First-principles data

compound & symmetry & case & observed & functional & result \\
\hline
Hf2Zr3C5 & C2/m & - & - & HISS & electronic DOS in a window of about ±0.2 eV centered on the Fermi energy 0.086 states/eV per atom \\
tetragonal FePd$_{2}$Au & P4/mmm, no. 123 & (110) face, t$_{film}$ = 3.9 Å & - & HSE12s & net spin moment 1.00 Bohr magnetons per atom \\
scheelite-type YVO4 & I41/a & - & YVO4 (I41/amd): volume 13.28 Å³/atom (diffraction) & r2SCANh & atomic volume 11.7 Å³/atom \\
triclinic ordered TiTa$_{0.75}$Nb$_{0.25}$C$_{2}$ & P$\bar{1}$, no. 2 & silicon replacing carbon (site 4 of 4), 1 in every 16 substituted & - & r²SCAN & electronic DOS in a window of about ±0.4 eV centered on the Fermi energy 0.305 states/eV per atom \\